Within HSE06@PBE, CuPt-ordered Ga0.5Al0.5As (+1% equibiaxial strain in (0001)) is found to have a calculated smallest direct gap of 1.141 eV.

tetragonal Ba2PbSn3O9 (P4/mmm) (at p = 5 GPa) was studied in GGA-PBE, where its volume equals 13.9 Å³ per atom.

Within PBE+D3, hexagonal LiZnSb (P63mc) is found to have a volume of 20.4 Å³ per atom.

moganite (SiO2) (under uniaxial strain of +1% in the [001] direction) was studied in non-SCC DFTB (tight binding), where its volume equals 12.7 Å³ per atom. Experimentally, unstrained SiO2 (C2/c) has a volume of 12.67 Å³/atom (298 K, diffraction).